In2ScAlN4(010) surface (Cm), 6.9 Å thick; DFT-r2SCAN; ionization potential 5.1 eV
W2S3Se (Pmn21), sheet, 2 layers; DFT-HSE06 (remark: doubtful); ionization potential 6.0 eV
roquesite (copper indium sulfide), (110) facet, 5.9 Å thick; DFT-PBE; ionization potential 5.2 eV [measured: CuInS2 (I-42d): ionisation energy 5.05 eV]
wurtzite mercury telluride(10-10) surface (P6_3mc), 4.0 Å thick; DFT-PBEsol; ionization potential 5.0 eV [measured: HgTe (F-43m): ionisation energy 5.5 eV (photoelectric threshold)]
zinc-blende Si0.5Sn0.5(110) surface, 8.6-Å-thick slab passivated with hydrogen; DFT-PBE; ionization potential 4.6 eV
Cd2ZnSeTe2(11-20) surface (P3m1), 8.8 Å thick; DFT-PBEsol; ionization potential 5.4 eV
Ga2TeS, sheet; DFT-r2SCAN; ionization potential 5.8 eV
reidite (zirconium silicate) (I4_1/a), (001) facet, 5.3 Å thick; PBE+rVV10L; ionization potential 7.4 eV
GaAl4P3As2(100) surface (Imm2), 4.0 Å thick; HSE06@PBE; ionization potential 6.3 eV
Pb3S2Se(110) surface (I4/mmm), 12.0 Å thick; DFT-PBEsol; ionization potential 4.4 eV
Cd2SnO4 (Pbam), (010) surface, 10.0 Å film; DFT-PBEsol; ionization potential 6.0 eV
ordered Hf0.5Zr0.5O2(010) surface (P2_1/m), 5.4 Å thick; DFT-PBEsol; ionization potential 5.8 eV
β-tin nitride(0001) surface, 6.9 Å thick; DFT-PBE; ionization potential 5.3 eV [measured: Sn3N4 (Fd-3m): ionisation energy 5.9 eV (film)]
GST124 (R3m), atomically thin sheet, thickness 1 layer; rev-vdW-DF2 (remark: doubtful); ionization potential 4.8 eV
monoclinic ZrO2 (P21/c), (010) surface, 7.8 Å film; DFT-PBE; ionization potential 3.4 eV
InAlSbBi(11-20) surface (R3m), 4.6 Å thick; DFT-PBE; ionization potential 4.7 eV
CdCl2 (R-3m), sheet, 3 layers; DFT (LDA); ionization potential 8.0 eV
CdSnSeTe(11-20) surface (R3m), 6.4 Å thick; DFT-PBEsol; ionization potential 4.9 eV
tungsten disulfide (P6_3/mmc), atomically thin sheet, thickness 1 layer; HSE06@PBE; ionization potential 5.9 eV [measured: WS2 (R3m): ionisation energy 5.74 eV (film, 1 layer)]
ordered NaCl0.5Br0.5(10-10) surface (R-3m), 10.8 Å thick; DFT-PBE; ionization potential 5.4 eV
Mg2SnSiN4(100) surface (I-4), 9.4 Å thick; DFT-PBEsol; ionization potential 5.2 eV
zinc-blende indium nitride(110) surface, 8.9 Å thick; PBE+rVV10L; ionization potential 5.2 eV
ilmenite cadmium titanate(10-11) surface, 13.0 Å thick; revPBE; ionization potential 5.8 eV
O1-nickel dioxide (P-3m1), atomically thin sheet, 2-layer stack; vdW-DF; ionization potential 8.3 eV
GeSiCSn(11-20) surface (R3m), 3.8 Å thick; DFT-PBE; ionization potential 4.9 eV
NiVTe4(010) surface (P2_1/m), 7.2 Å thick; DFT-PBEsol; ionization potential 4.7 eV
CsO3Cl(100) surface (Pmn2_1), 6.6 Å thick; DFT-r2SCAN; ionization potential 6.6 eV
rock-salt lead selenide(001) surface (Fm-3m), 9.1 Å thick; DFT-PBEsol; ionization potential 4.5 eV
B2NP(11-20) surface (R3m), 7.2 Å thick; DFT-r2SCAN; ionization potential 5.1 eV
calcium iodide(001) surface (Pnnm), 13.7 Å thick; HSE06@PBE; ionization potential 6.7 eV
MnHgSeTe(11-20) surface (P3m1), 8.8 Å thick; rev-vdW-DF2 (remark: not the ground state); ionization potential 4.9 eV
ordered Ge0.25Si0.75(001) surface (P2/m), 20.3-Å-thick slab passivated with hydrogen; DFT-PBE; ionization potential 4.4 eV